formula; space group; case; experiment; functional; remark; result
Al3P2As; No. 119; +1.5% equibiaxial strain in (001); -; DFT (PBEsol); -; atomic volume 21.6 A^3/atom
low quartz (SiO2); -; +1% equibiaxial strain in (0001); unstrained SiO2 (P3121): volume 12.62 Å³/atom (diffraction); SCAN+rVV10; -; atomic volume 12.5 A^3/atom
HfPb2GeO8; No. 71; -; -; r2SCAN meta-GGA; without LO-TO splitting; highest-frequency Γ mode without LO–TO splitting 761 cm⁻¹
CaGa2B2O7; No. 155; -; -; DFT (PBEsol); without LO-TO splitting; highest-frequency Γ mode without LO–TO splitting 1255 cm⁻¹